Computed values

When TaNb5 (space group Cmmm) is calculated with DFT (PBEsol), the ΘD (elastic) is 252.2 K.

When stannite-type Cu2HgSnS4 is calculated with r2SCANh+SOC, the calculated band gap is 0.5 eV. When Cu2HgSnS4 (I-42m) is measured, the optical gap is 0.9 eV (at an unstated temperature).

When intermetallic MgHfAg4 (space group Cmmm) is calculated with DFT-LDA, the density of electronic states g(E) within roughly 0.4 eV on either side of the Fermi level is 0.387 states/eV per atom.

We ran r2SCAN meta-GGA on the potassium yttrium telluride KYTe2 (space group P-3m1) and found that its electron band mass is 0.60 m_0.